Simulation summary

Cs₃RbPb₂SnSi (space group Cc); r2SCAN+rVV10; net moment: 0.00 μB per atom
Ag₃O (space group P-3m1); DFT (r2SCAN) (remark: the magnetic order is undecided); net moment: 0.08 μB per atom
Ni₅SiB₂ (space group I4/mcm); DFT (r2SCAN); net moment: 0.00 μB per atom
WBeB (space group P-62m); DFT (r2SCAN); net moment: 0.00 μB per atom
CaCuAs (space group P63/mmc); DFT (r2SCAN); net moment: 0.00 μB per atom
yttrium orthoferrite (YFeO₃) (space group R3m); DFT (r2SCAN); net moment: 0.00 μB per atom
NaCoTaO₄ (space group Pc); r2SCAN+U (remark: the magnetic order is undecided); net moment: 0.14 μB per atom
FeTeSe (space group Pmn2₁); DFT (r2SCAN); net moment: 0.00 μB per atom
Ti₆Ge (space group P6₃/m); DFT (r2SCAN); net moment: 0.00 μB per atom
Er8Mn7O24 (space group P-1); r2SCAN+U (remark: 4f moments left out); net moment: 0.64 μB per atom
Sr₂NiPd₆ (space group R-3m); DFT (r2SCAN); net moment: 0.16 μB per atom
Si₂Se₃ (space group Cmcm); r2SCAN+rVV10; net moment: 0.00 μB per atom
Cu₃NiO₆ (space group R3); r2SCAN+U; net moment: 0.10 μB per atom
CsPbAsSe₃ (space group P2₁3); DFT (r2SCAN); net moment: 0.00 μB per atom
Li₈Mn₃Si₄O₁₅ (space group Cm); r2SCAN+U (remark: the magnetic order is undecided); net moment: 0.17 μB per atom
GeSbBr₈ (space group R-3m); r2SCAN+rVV10; net moment: 0.00 μB per atom
SrGePN₃ (space group P2₁); r2SCAN+rVV10; net moment: 0.00 μB per atom
NaCa₂YFe₂Nb₂O₁₂ (space group Cc); r2SCANh; net moment: 0.00 μB per atom
V₂MoO₈ (space group P2₁/m); r2SCAN+rVV10; net moment: 0.00 μB per atom
MoSbO₅ (space group P1); r2SCAN+rVV10; net moment: 0.00 μB per atom
silver antimony sulfide (AgSbS₂) (space group P2₁/c); DFT (r2SCAN); net moment: 0.00 μB per atom
Tl2Hg3Te4 (space group C2/c); DFT (PBEsol); net moment: 0.00 μB per atom
GaAlO3 (space group R3m); DFT (r2SCAN); net moment: 0.00 μB per atom
MnInAl₂ (space group P4/nmm); DFT (r2SCAN) (remark: the magnetic order is undecided); net moment: 0.00 μB per atom
phi-Mn₃Al₁₀; DFT (r2SCAN); net moment: 0.00 μB per atom
FeBeSi (space group P4/nmm); DFT (r2SCAN); net moment: 0.71 μB per atom
barium selenide (BaSe) (space group Immm); r2SCAN+rVV10; net moment: 0.00 μB per atom
SrRhO₃ (space group Pnma); DFT (PBEsol); net moment: 0.00 μB per atom
Mn2FeReO6 (space group R3); r2SCAN+U; net moment: 0.00 μB per atom [measured: Mn2FeReO6 (P21/c): saturation moment per atom = 0.5 μB (magnetisation)]
iron disilicide (FeSi₂) (space group Pnma); DFT (r2SCAN); net moment: 0.00 μB per atom
Fe₆BP₂ (space group P-62m); revTPSS; net moment: 1.26 μB per atom
MgFe₄O₇ (space group C2/c); hybrid DFT (HSE06); net moment: 0.00 μB per atom